{"compound": "HfS7SeSn3", "space_group": "R3m", "system": "biaxial ε∥ = -2.4%, (0001) plane", "method": "r2SCAN", "directional harmonic mean hole mass ⟨1/mh*⟩⁻¹ [m_e]": 0.791, "strain energy per atom [meV per atom]": 9.433, "mean in-plane normal stress in the tension-positive convention [GPa]": -2.668}
{"compound": "BeMg2SSe2", "space_group": "Imm2", "method": "PBEsol", "remark": "doubtful", "directional harmonic mean hole mass ⟨1/mh*⟩⁻¹ [m_e]": 0.516}
{"compound": "tungsten selenide WSe2", "space_group": "P-6m2", "system": "biaxial ε∥ = -1.5%, (0001) plane", "method": "HSE06+D3", "remark": "doubtful", "directional harmonic mean hole mass ⟨1/mh*⟩⁻¹ [m_e]": 0.555, "observed": "WSe2 (monolayer, P63/mmc): hole mass 0.45 m_e (monolayer, temperature dependence of Shubnikov-de Haas oscillation amplitude)"}
{"compound": "barium aluminum oxide Ba2Al2O5", "space_group": "P4/mmm", "system": "external pressure of 20 GPa", "method": "WC", "directional harmonic mean hole mass ⟨1/mh*⟩⁻¹ [m_e]": 0.902}